Computed values

rutile SnO2 (P42/mnm), +1.5% biaxial strain in the (001) plane | LDA | hole conductivity effective mass (directional harmonic mean): 1.369 m0 | E_strain: 5.023 meV/atom | ⟨σ∥⟩ (tension positive): 4.544 GPa
Nb2WHfO8 (C2/m) | PBE | DOS within ~0.4 eV of EF: 0.529 states/eV per atom
BiSbSe3 (R3m) | SevenNet-l3i5+D3(BJ) (machine-learned potential) (remark: without LO-TO splitting) | highest-frequency Γ mode without LO–TO splitting: 189 cm^-1
Sb2SeTe2, sheet | LDA | computed E_gap: 0.78 eV
Ni2CuSn (Ama2), +1% biaxial strain in the (001) plane | PBEsol | computed E_gap: 0.00 eV
CoNiB2 (Pmn21) | PBE | DOS within ~0.2 eV of EF: 0.455 states/eV per atom
InGa2Al2As5 (R3m) | PBEsol | hole conductivity effective mass (directional harmonic mean): 0.118 m0
TiSiO4 (C2/m), +3% uniaxial strain along [010], other dimensions held | PBEsol | hole conductivity effective mass (directional harmonic mean): 2.044 m0 | E_strain: 9.486 meV/atom | σ_uniaxial (tensile > 0): 10.30 GPa
Ir11Ni (P-6m2), at 2 GPa | PET-OMAD-S (machine-learned potential) (remark: without LO-TO splitting) | highest-frequency Γ mode without LO–TO splitting: 264 cm^-1
RbLiNb2O6 (R3) | WC | computed E_gap: 3.96 eV
TiRuNiGa (P4mm) | PET-OMat-S (machine-learned potential) | elastic constant C44: 69.36 GPa | ν_VRH: 0.308 | polycrystalline P-wave velocity: 5.760 km s⁻¹ | polycrystalline shear wave velocity: 3.036 km s⁻¹ | Debye temperature from elastic constants: 422.6 K
CaCu5-type LaNi5 | PBEsol | V/N: 13.7 Å³/atom; vs lab value: volume = 14.42 Å³/atom (diffraction)